At the PBE level, tetragonal NaMnBi (No. 129) shows an electron band mass of 1.22 m_e.
Measurements on BaSnP2O8 (C2/m) find a volume of 14.13 Å³/atom (293 K, diffraction). At the r2SCAN+D3(BJ)-ATM level, yavapaiite-type BaSnP2O8 shows a mean atomic volume of 14.0 Å^3/atom.
According to PBEsol, monoclinic Li2TaO2 (No. 12) has a mass per unit volume of 8.409 g/cc, an avg. NN distance rNN of 1.904 Å, an a of 5.078 Å, a b-axis lattice constant of 2.920 Å, a unit-cell edge length c of 6.042 Å and a β (conventional cell) of 90.06 deg.
At the MACE-MPA-0 (machine-learned potential) level, monoclinic ordered AlTa0.5Nb0.5S4 (No. 5) (under biaxial strain of +1.5% in the (001) plane) shows a mean atomic volume of 28.4 Å^3/atom.
According to MACE-MPA-0 (machine-learned potential), tetragonal BaSrHfSnO6 (No. 131) has a Hill shear modulus of 89.87 GPa, a VRH-averaged elastic modulus E of 223.5 GPa, a maximum zone-centre phonon frequency ω_max of the modelled cell of 760.7 cm⁻¹ and an E − E(F-43m ordering) of 13.94 meV per atom.
According to PBE, CSi3 (P3m1) has a mean atomic volume of 14.9 Å^3/atom.
At the PBEsol level, tetragonal TiTaO4 (No. 115) (pressure: 2.5 GPa) shows an a of 3.449 Å, a unit-cell edge length c of 5.010 Å, a mass per unit volume of 8.158 g/cc, an avg. NN distance rNN of 1.976 Å and a mean distance d_avg of the 4 nearest atoms from the Ti site of 1.985 Å.
According to r2SCAN, tetragonal Cu2S (uniaxial strain ε = -1% along [110]) has an average strain perpendicular to the loading direction of 0.413 %.
At the PBEsol level, rhombohedral ordered SnS0.5Se0.5 (No. 166) shows a mean atomic volume of 24.9 Å^3/atom.
According to PBE, monoclinic WGeSiO6 (No. 3) (under biaxial strain of -1% in the (001) plane) has an a of 4.641 Å, a b-axis lattice constant of 6.388 Å, a unit-cell edge length c of 5.354 Å, a mass per unit volume of 4.321 g/cc, an avg. NN distance rNN of 1.702 Å and a distance from silicon to the closest atom in its first coordination shell of 1.635 Å.
According to PBE, tetragonal ordered Sr0.5Ca0.5F2 (No. 123) (remark: without LO-TO splitting) has a top zone-centre optical mode of 361 cm⁻¹.
At the r2SCAN level, tetragonal ordered CaZr0.5Ti0.5O3 (No. 123) (remark: without LO-TO splitting) shows a top zone-centre optical mode of 831 cm⁻¹.